Calculated properties

r2SCAN meta-GGA gives Pb3Si4Ge7 [R3m] (remark: metallic, and in good metals electrons carry most of the heat; the lattice part leaves out scattering by electrons, so may be too high) a lowest zone-center optical phonon frequency (negative if imaginary) of 23.73 cm⁻¹, a directionally averaged lattice thermal conductivity κL at 300 K of 8.157 W/(m·K), a lattice thermal conductivity κ⊥ (normal to c) at 300 K of 10.67 W/(m·K) and a mean phonon thermal conductivity κph at 300 K, excluding phonon-isotope scattering of 8.884 W/(m·K). HSE06 hybrid DFT gives La₂CuAu [Amm2] a computed band gap Eg of 0.00 eV. BEEF-vdW predicts that La₃Ni₂Au [P4/mmm] has an elastic constant C33 of 90.55 GPa, an elastic constant C44 of 13.02 GPa, a Poisson's ratio from the Hill-averaged bulk and shear moduli of 0.379, an aggregate compressional wave velocity VP of 3.173 km s⁻¹, a transverse acoustic velocity vT in polycrystalline form of 1.402 km s⁻¹ and a Debye temperature (elastic) of 162.3 K. r2SCAN meta-GGA predicts that Sc2V2O7 [C2/m] has a V–neighbour distance averaged over the 4 closest atoms of 1.801 Å. r2SCAN meta-GGA predicts that B2 TiCo [Pm3̄m] (+2.25% shear, axes [001] and [110]) has a computed band gap Eg of 0.00 eV. Measurements on unstrained TiCo (Pm-3m) find a band gap of 0 eV (a metal, no gap). HSE06 hybrid DFT gives Ti₂CoAl₈ [P4/mmm] an electronic density of states near the Fermi level (within about 0.4 eV) of 0.345 states/eV per atom. PET-OMAD-S (machine-learned potential) gives Be₂CdZn₂S₅ [R3m] (at a pressure of 8 GPa) an average volume per atom of 16.6 Å³ per atom. r2SCAN meta-GGA predicts that MgCd₂Se₂Te [Cm] has an average volume per atom of 30.3 Å³ per atom. r2SCAN meta-GGA gives Mg₂Y₃Al [P3̄m1] a c-axis resistivity–mean free path product of 18.36 10⁻¹⁶ Ω m². WC gives Ga₂TeSe [P4mm] an electronic density of states near the Fermi level (within about 0.2 eV) of 0.396 states/eV per atom and a mean Fermi velocity ⟨vF⟩ of 8.718 10⁵ m/s. DFT-LDA gives Cs₂SeF₂BrCl₃ [Fmm2] (remark: doubtful: the cell and its end members may not have kept one structure) a formation energy referenced to the I4/mmm phases of Cs₂SeF₂Cl₄ and Cs₂SeF₂Br₄ of 2.352 meV atom⁻¹. DFT-LDA gives Sn4Ge7Pb [P3m1] (remark: doubtful: it includes the strain energy of another functional's geometry) a formation enthalpy of 0.13 eV per atom. optPBE-vdW predicts that ZnPbF₆ [R3̄] has a formation enthalpy of -2.19 eV per atom. HSE06 hybrid DFT predicts that Sr₂PdZn [R3m] has an average volume per atom of 34.1 Å³ per atom. r2SCAN meta-GGA gives chalcopyrite BeSnP₂ a B0 of 79 GPa. PET-OMat-S (machine-learned potential) gives Al2In2N2PAs [Cm] an average volume per atom of 18.5 Å³ per atom. BLYP gives Sc₆Sn₂O [P3̄m1] an average volume per atom of 20.7 Å³ per atom. HISS predicts that chalcopyrite AgFeSe2 [I-42d] has a lowest zone-center optical phonon frequency (negative if imaginary) of 34.89 cm⁻¹. HSE06 hybrid DFT predicts that BaZrAs2 [P63/mmc] has a B0 of 68 GPa. PBEsol+U+SOC gives EuC2 [I4/mmm] a total magnetic moment per atom of 2.26 μB/atom. In the lab, EuC2 (C2/c) shows a saturation moment per atom of 2.233 μB (ceramic, 2.5 K, vibrating sample magnetometry up to 14 T). r2SCAN meta-GGA gives cubic BaSi₂ (ε_biax = -1% in the (111) plane) a lowest zone-center optical phonon frequency (negative if imaginary) of 59.49 cm⁻¹. r2SCAN meta-GGA gives Al3B4N7 [R3m] a lowest zone-center optical phonon frequency (negative if imaginary) of 118.1 cm⁻¹, a directionally averaged lattice thermal conductivity κL at 300 K of 40.62 W/(m·K), a lattice thermal conductivity κ⊥ (normal to c) at 300 K of 40.80 W/(m·K), a κL,c(300 K) of 40.25 W/(m·K) and a mean phonon thermal conductivity κph at 300 K, excluding phonon-isotope scattering of 41.46 W/(m·K). WC gives NiGe [P4/nmm] (fixed NiSi cell) an electronic density of states near the Fermi level (within about 0.2 eV) of 0.282 states/eV per atom and a mean Fermi velocity ⟨vF⟩ of 6.407 10⁵ m/s. DFT-LDA predicts that CaYPd₄Mg₂ [P6̄m2] (remark: doubtful: it includes the strain energy of another functional's geometry) has a formation enthalpy of -0.72 eV per atom. DFT (PBEsol) predicts that La₂CdO₂ [I4/mmm] has an elastic constant C33 of 61.06 GPa, an elastic constant C44 of 14.95 GPa, a Poisson's ratio from the Hill-averaged bulk and shear moduli of 0.308, an aggregate compressional wave velocity VP of 3.733 km s⁻¹, a transverse acoustic velocity vT in polycrystalline form of 1.968 km s⁻¹ and a Debye temperature (elastic) of 233.3 K. DFT (PBEsol) predicts that BaVF₆ [R3̄m] has an average volume per atom of 13.9 Å³ per atom. DFT (PBEsol) gives MgSnPAs [R3m] a lowest zone-center optical phonon frequency (negative if imaginary) of 61.33 cm⁻¹. DFT-LDA predicts that Ta₄Zr₂C₃ [P3m1] has an electronic density of states near the Fermi level (within about 0.2 eV) of 0.699 states/eV per atom. r2SCAN meta-GGA predicts that Hf2Ni [I4/mcm] has an electronic density of states near the Fermi level (within about 0.2 eV) of 0.863 states/eV per atom. DFT (PBEsol) gives Na5AuO2Te [P4/mmm] a static dielectric constant ε0 of 7.8. DFT-LDA predicts that Ca2Co4B4ON [Cmmm] has an electronic density of states near the Fermi level (within about 0.4 eV) of 0.544 states/eV per atom. DFT-LDA gives wurtzite MgTe (uniaxial strain ∥ [112̄0]: -2%) an E(ε) − E(0) of 1.408 meV atom⁻¹ and a uniaxial stress (tension positive) of -0.699 GPa.